Computed values

Mn3PdTi4 (space group P4/mmm)
functional: DFT-PBEsol
average DOS within approximately ±0.2 eV of the Fermi level: 0.696 states/eV per atom
spin polarization near the Fermi level: -22.17 %
highest spin magnetic moment among all atomic sites: 0.282 μ_B

GeLaLuN2O2 (space group P3m1)
functional: DFT-r2SCAN
average volume per atom: 16.6 Å³ per atom

PbGe3SSe3 (space group Cm), -0.75% uniaxial strain along [010]
functional: r²SCAN+rVV10
average volume per atom: 24.0 Å³ per atom

WC-type NTa
functional: PET-OMat-S (machine-learned potential)
average volume per atom: 11.0 Å³ per atom
experiment: volume 10.78 Å³/atom (diffraction)

Fe2P2O7 (space group C2/m)
functional: DFT-PBEsol
remark: doubtful: this method may have relaxed the cell to another structure than the given one
calculated bandgap: 0.26 eV

AgLiMoO4 (space group I-4)
functional: DFT-r2SCAN
electron band mass: 0.93 m0

AsHgInSe (space group R3m)
functional: PET-OMAD-S (machine-learned potential)
average volume per atom: 28.5 Å³ per atom

Au5Ir4Ni (space group P4/mmm), on the lattice of Ir4Rh5Ni
functional: DFT-PBEsol
average DOS within approximately ±0.2 eV of the Fermi level: 1.227 states/eV per atom